hydrogen-occupied oxygen vacancy (one H) in a-In-Ga-Zn-O, metal atomic ratio In:Ga:Zn = 1:3:2 (charge state +1, H bonded to Ga (1.56 Å) and Zn (1.84 Å), closest O 2.58 Å away from H) was studied in r2SCAN meta-GGA (remark: a learned potential made the glass; this method's wavenumbers just missed their lab check), where its top harmonic frequency among the H vibrations equals 1937 cm^-1.

the reaction C2N2⁺(g) → NCC⁺(g) + N(g) (parent molecule: cyanogen) was studied in ωB97M-V//ωB97X-D3(BJ) (remark: not checked against measurements), where its dissociation energy (T = 0 K) equals 6.40 eV.

Within DFT (PBEsol), ε1-Cu3Ge [Pmmn] (cell chosen so that a < b) is found to have a length of lattice vector a of 4.1581 Å, a lattice parameter b of 5.2073 Å and a c of 4.5158 Å. In experiments on Cu3Ge (Pmmn), a = 4.2 Å (on the paper's own axes).

atomic fluorine on hydrogen-terminated germanium (111) with one hydrogen per top-layer germanium atom (at an adsorbate coverage of 0.80 per square nanometre) was studied in RPBE-D3//r2SCAN+rVV10 (remark: not checked against measurements; a self-trapped state could be lower; the gap nearly closes, so it's sensitive to the cell and method; at best metastable, as a reacted form is lower in r2SCAN+rVV10), where its Ead (negative values indicate attraction to the surface) equals -2.90 eV and its energy of adsorption from half an isolated F2 molecule equals -1.92 eV.

Within CCSD(T)//ωB97X-D3(BJ), the gas-phase dissociative ionization e⁻ + AlH3(NMe3) → AlH2(NMe3)⁺ + H + 2 e⁻ (remark: not checked against measurements) is found to have a 0 K thermochemical threshold energy of 8.99 eV.

Within r2SCAN+rVV10, one Ca atom on a freestanding ML h-BN membrane with a double-vacancy (DV) defect (as adsorbed, periodic sheet model with 70 atoms) is found to have a highest occupied level relative to vacuum on the atom side of -4.47 eV and a LUMO energy relative to the vacuum level on the atom's side of -1.79 eV.

The reaction Si2H6(g) → Si2H5* + H* (dissociative adsorption) at the two atoms of one dimer (bare Ge and bare Ge) on otherwise H-passivated Si(001)-2×1 surface (in-plane supercell area 2.36 nm²) was studied in transition-state theory on r2SCAN+rVV10 (remark: this method missed its lab check on barriers), where its log10 of the rate coefficient in s⁻¹ for crossing the barrier out of the adsorbed state at 800 °C equals 10.3 and its log10 of the rate coefficient in s⁻¹ for crossing the barrier out of the adsorbed state at 1000 °C equals 10.6.

Within RPBE, the N2H4/RuAl(110) adsorption system with a bare substrate (1.00 intact molecules per nm²) (remark: the same calculation in r2SCAN+rVV10 missed its lab check) is found to have an Ead (negative values indicate attraction to the surface) of -0.71 eV.